Simulation summary

DFT-r2SCAN predicts that ZnRh₅Ca₂P₂ (P4/mbm) has a real relative permittivity (n² − k²) at 633 nm of 0.41 and an imaginary part of the dielectric function at 633 nm of 21. DFT-r2SCAN predicts that TiFe4Rh (F-43m) has a first-neighbor distance r(Fe–Fe) of 2.39 Å, a Fe–Rh nearest-neighbor distance of 2.81 Å and a Ti–Fe nearest-neighbor distance of 2.81 Å. DFT-r2SCAN gives LaLiPH (P4/nmm) a m*_DOS (electrons) of 0.63 m_e, an effective conduction band density of states (300 K) of 1.2e+19 per cm³, a spacing of the two lowest CBs of 1.08 eV, a mh of 0.75 m_e, a mh* (DOS) of 1.6 m_e and a valence-band effective DOS at room temperature of 5e+19 per cm³. DFT-HSE06 gives Cs2TiBr4F2 (C2/m) a calculated Eg^dir of 2.88 eV and a calculated band gap in the presence of spin-orbit coupling of 2.80 eV. r2SCAN+U gives LiFe(SO4)(OH) (P21/c) an atomic volume of 10.2 Å3/atom. In experiments on it, the volume is 10.15 Å³/atom (diffraction). DFT-r2SCAN predicts that Pt₆LaGe₃Si (P6̄m2) has a Ge quadrupolar coupling magnitude of 28.8 MHz, a highest-frequency Ge NQR line of 4.56 MHz and a principal EFG component Vzz at the Si site of 0.02 ×10²¹ V/m². DFT-r2SCAN gives Ir₃Co₃Ti₂ (Pmmm) an atomic volume of 13.2 Å3/atom. DFT-HSE06 gives Hg2TeSe (P-4m2) a calculated band gap Eg of 0.00 eV.